We ran EV93 on Co3CuSe4S4 (C2/m) (+3% shear strain between [010] and [100]) and found that its DOS near E$_F$ (about ±0.4 eV) is 0.597 states/eV per atom.
When Sn$_4$Ta$_4$TeSe$_3$ (I4mm, no. 107) (+1% biaxial strain in the (001) plane) is calculated with r2SCAN+SOC, the DOS near E$_F$ (about ±0.4 eV) is 0.394 states/eV per atom.
We ran GGA-PBEsol on Hf$_6$Co$_4$Cu$_5$Au (Amm2, no. 38) (at 16 GPa) and found that its DOS near E$_F$ (about ±0.4 eV) is 0.699 states/eV per atom.
We ran r²SCAN on Mg2Cu3Si-type Mn$_2$Co$_3$Ge (-1% biaxial strain in the (11-20) plane) and found that its DOS near E$_F$ (about ±0.4 eV) is 0.591 states/eV per atom, its spin polarisation near the Fermi level is -46.09 %, its largest atomic spin magnetic moment is 3.873 μB, its energy relative to the unstrained structure is 2.396 meV per atom and its avg. in-plane stress (+ = tension) is -2.885 GPa.
When Ru6Cd5P (Immm) (at 10 GPa) is calculated with BEEF-vdW, the DOS near E$_F$ (about ±0.4 eV) is 1.020 states/eV per atom, the spin polarisation near the Fermi level is -5.61 % and the largest atomic spin magnetic moment is 0.669 μB.
As measured, unstrained Ni0.5Pt0.5 (alloy, Fm-3m) has an ordered moment of 0.28 μB (for Ni, magnetic diffuse neutron scattering). When NiPt (P2/m, no. 10) (+2% uniaxial strain along [001]) is calculated with GGA-PBEsol, the DOS near E$_F$ (about ±0.4 eV) is 1.483 states/eV per atom, the spin polarisation near the Fermi level is -41.71 %, the largest atomic spin magnetic moment is 0.757 μB, the energy relative to the unstrained structure is 3.869 meV per atom and the stress along the uniaxial loading direction (positive for tension) is 4.788 GPa.
We ran GGA-PBEsol on MnRuZnGa (F$\bar{4}$3m, no. 216) (spins parallel) and found that its DOS near E$_F$ (about ±0.4 eV) is 0.485 states/eV per atom, its spin polarisation near the Fermi level is -29.84 % and its largest atomic spin magnetic moment is 3.067 μB.
We ran mTASK on Mn$_2$CuAu$_3$ (Cmmm, no. 65) (+3.6% shear strain between [001] and [100]) and found that its DOS near E$_F$ (about ±0.4 eV) is 0.298 states/eV per atom and its largest atomic spin magnetic moment is 4.431 μB.
We ran r²SCAN on HfZrV$_4$ (Cm, no. 8) and found that its DOS near E$_F$ (about ±0.4 eV) is 1.609 states/eV per atom.
When MgScCuZn (P-43m) is calculated with LDA, the DOS near E$_F$ (about ±0.4 eV) is 0.588 states/eV per atom.
When ZrNbMo2Si2 (Pmn21) is calculated with vdW-DF-cx, the DOS near E$_F$ (about ±0.4 eV) is 0.611 states/eV per atom.
We ran r2SCAN+SOC on Mg$_6$MnAs$_2$ (P$\bar{6}$2m, no. 189) (P-62m order with 50% unlike pairs) and found that its DOS near E$_F$ (about ±0.4 eV) is 0.403 states/eV per atom, its largest atomic spin magnetic moment is 3.971 μB and its magnitude of the largest atomic orbital magnetic moment is 0.009 μB.
When InBi$_2$Te$_4$ (Pbam, no. 55) is calculated with r²SCAN (remark: doubtful: it relaxed to a cell whose proportions differ from the given one's by over 8%), the DOS near E$_F$ (about ±0.4 eV) is 0.401 states/eV per atom.
We ran WC on Zr$_5$CdPb$_3$ (P6$_3$/mcm, no. 193) (+1% biaxial strain in the (0001) plane) and found that its DOS near E$_F$ (about ±0.4 eV) is 0.797 states/eV per atom.
When La$_4$BiS$_7$ (P$\bar{4}$m2, no. 115) is calculated with GGA-PBEsol, the DOS near E$_F$ (about ±0.4 eV) is 0.220 states/eV per atom.
We ran r²SCAN on La$_3$Rh$_4$Ge$_4$ (Immm, no. 71) (-3% biaxial strain in the (001) plane) and found that its DOS near E$_F$ (about ±0.4 eV) is 0.483 states/eV per atom, its energy relative to the unstrained structure is 21.15 meV per atom and its avg. in-plane stress (+ = tension) is -5.633 GPa.
We ran vdW-DF3-opt1 on NiCu10Al3 (P3m1) and found that its DOS near E$_F$ (about ±0.4 eV) is 0.408 states/eV per atom.
When pyrochlore Bi$_2$Ir$_2$O$_7$ (+0.75% biaxial strain in the (111) plane) is calculated with r2SCAN-L, the DOS near E$_F$ (about ±0.4 eV) is 0.362 states/eV per atom, the energy relative to the unstrained structure is 1.260 meV per atom and the avg. in-plane stress (+ = tension) is 2.340 GPa.
We ran r²SCAN on FeBi$_2$O$_6$ (Pnnm, no. 58) (at 20 GPa) and found that its DOS near E$_F$ (about ±0.4 eV) is 0.255 states/eV per atom, its spin polarisation near the Fermi level is 1.96 % and its largest atomic spin magnetic moment is 1.028 μB.
When Si$_3$NbO$_8$ (Cmmm, no. 65) is calculated with HSE, the DOS near E$_F$ (about ±0.4 eV) is 0.087 states/eV per atom.
We ran rVV10 on B2Sb4N3P3 (P3m1) and found that its DOS near E$_F$ (about ±0.4 eV) is 0.319 states/eV per atom.
We ran r2SCAN+rVV10 on Hf$_4$TiSe$_5$Te$_5$ (P3m1, no. 156) (+1.5% uniaxial strain along [1-100], other dimensions held) and found that its DOS near E$_F$ (about ±0.4 eV) is 0.267 states/eV per atom, its energy relative to the unstrained structure is 1.416 meV per atom and its stress along the uniaxial loading direction (positive for tension) is 1.292 GPa.
We ran TASK on Ca$_3$Cr$_2$O$_7$ (I4/mmm, no. 139) (remark: not the ground state) and found that its DOS near E$_F$ (about ±0.4 eV) is 0.386 states/eV per atom, its spin polarisation near the Fermi level is 100 % and its largest atomic spin magnetic moment is 2.115 μB.
When HfCr$_6$P$_4$ (P$\bar{6}$m2, no. 187) is calculated with r²SCAN, the DOS near E$_F$ (about ±0.4 eV) is 0.956 states/eV per atom, the shear modulus (VRH average) is 96.73 GPa, the Hill-averaged Young's modulus is 254.9 GPa, the elastic modulus C$_{11}$ is 357.3 GPa, the elastic modulus C$_{12}$ is 200.4 GPa and the elastic modulus C$_{13}$ is 172.3 GPa.